DFT results

[PET-MAD-S 1.6 (machine-learned potential)] Ti₄NbRuC₃N₃ in Pm: formation enthalpy = -1.09 eV atom⁻¹
[PBEsol+D3] LiAlSiGeO₆ in C2 (remark: doubtful: it includes the strain energy of another functional's geometry): formation enthalpy = -2.51 eV atom⁻¹
[PBE] ordered BaZr₀.₅Ti₀.₅O₃ in P4mm: formation enthalpy = -3.23 eV atom⁻¹
[PET-MAD-S 1.6 (machine-learned potential)] orthorhombic PtGe: formation enthalpy = -0.46 eV atom⁻¹; vs measured: formation enthalpy = -90.79 kJ/mol (direct synthesis calorimetry)